Computed values

CsFeSiO4 (Pna21) by r2SCAN+U -> theoretical minimum direct band gap 3.46 eV, theoretical fundamental gap including spin–orbit effects 3.43 eV
BeZnSi2As4 (P-42c, #112) by HSE -> theoretical minimum direct band gap 1.58 eV, theoretical fundamental gap including spin–orbit effects 1.18 eV
famatinite-type In3GaAs4 by HSE06+D3 -> theoretical minimum direct band gap 0.78 eV, theoretical fundamental gap including spin–orbit effects 0.66 eV, ρ_calc 5.72 g/cc, decomposition energy (negative if stable) 9 meV per atom; vs expt.: In0.75Ga0.25As (alloy, F-43m): band gap = 0.57 eV (12 K, band-to-band photoluminescence peak); In3GaAs4 (alloy, F-43m): band gap = 0.57 eV (13 K, photoluminescence)
zinc telluride by HSE -> theoretical minimum direct band gap 2.30 eV; vs expt.: band gap = 2.25 eV (zinc blende)